Calculated properties

crystal	symmetry	system	method	remark	top zone-centre optical mode [cm^-1]	experiment
Ga2InSc3N6	P3m1	-3.6% (0001) biaxial strain	r²SCAN	without LO-TO splitting	730	-
MoHfCN	R3m	-	PET-OMat-S (machine-learned potential)	without LO-TO splitting	647	-
Ti2N2FBr	-	two-dimensional (2D) nanosheet, under an in-plane biaxial strain of +0.5%	PET-OMat-S (machine-learned potential)	without LO-TO splitting	612	-
zinc-blende GaN	F-43m	-	GGA-PBE	without LO-TO splitting	518	highest zone-centre phonon 552 cm⁻¹
Hg4Ni	Im-3m	external pressure of 6 GPa	GGA-PBEsol	without LO-TO splitting	257	-
Ca3SiSe	Imma	-2% (001) biaxial strain	MACE-MPA-0+D3(BJ) (machine-learned potential)	without LO-TO splitting	254	-
hafnium(IV) sulfide (HfS2)	-	two-dimensional (2D) nanosheet, under an in-plane biaxial strain of +1.5%	MS2	without LO-TO splitting	321	-
B3 zinc monoxide	-	-2% (111) biaxial strain	Tersoff (force field)	without LO-TO splitting	677	unstrained ZnO (P63mc): highest zone-centre phonon 551.7 cm⁻¹ (single crystal, 10 K, inelastic neutron scattering)
zinc-blende aluminium nitride	-	-1.6% (001) biaxial strain	GGA-PBEsol	without LO-TO splitting	677	AlN (F-43m): highest zone-centre phonon 646 cm⁻¹ (film, infrared spectroscopic ellipsometry)
ordered Ga0.5Al0.5P0.25As0.75	P-4m2	-	GGA-PBEsol	without LO-TO splitting	418	-
ordered HfS0.5Se1.5	P-3m1	P-3m1 ordered phase, 25% dissimilar pairs	PET-OMat-S+D3(BJ) (machine-learned potential)	without LO-TO splitting	305	-
TiAl2BaO6	R32	-	MACE-MPA-0 (machine-learned potential)	without LO-TO splitting	769	-
Cu3Co3Fe2	P-4m2	-	EAM (force field)	without LO-TO splitting	293	-
Ti4C3Si	P63/mmc	-	GGA-PBEsol	without LO-TO splitting	708	-
Al2InAs2Sb	Imm2	-	MACE-MPA-0+D3(BJ) (machine-learned potential)	without LO-TO splitting	345	-
InScAl2O6	P21/c	-1% biaxial strain in the (001) plane	PET-MAD-S 1.6 (machine-learned potential)	without LO-TO splitting	814	-
ordered CsCdSbSe0.5S2.5	Cm	-	PET-MAD-S 1.6 (machine-learned potential)	without LO-TO splitting	303	-
YNaAsBr	R3m	external pressure of 2 GPa	LDA	without LO-TO splitting	218	-
Pb3SnTe4	Pm-3m	-	PBE+rVV10L	without LO-TO splitting	84	Sn0.25Pb0.75Te (alloy, Fm-3m): highest zone-centre phonon 35.7 cm⁻¹ (film, 300 K, infrared reflectivity)
nickel hexathiohypodiphosphate (NiPS3)	-	two-dimensional (2D) nanosheet	LDA	doubtful; without LO-TO splitting	539	-
PbLiN	P42/mmc	-	GGA-PBEsol	without LO-TO splitting	752	-
WZ aluminium arsenide	-	-	GGA-PBEsol	without LO-TO splitting	357	AlAs (zinc blende, F-43m): highest zone-centre phonon 363 cm⁻¹ (Raman)
Al2GaAsSb2	P3m1	-	PET-OMat-S (machine-learned potential)	without LO-TO splitting	344	-
CaSr2F6	Immm	external pressure of 10 GPa	GGA-PBEsol	without LO-TO splitting	398	-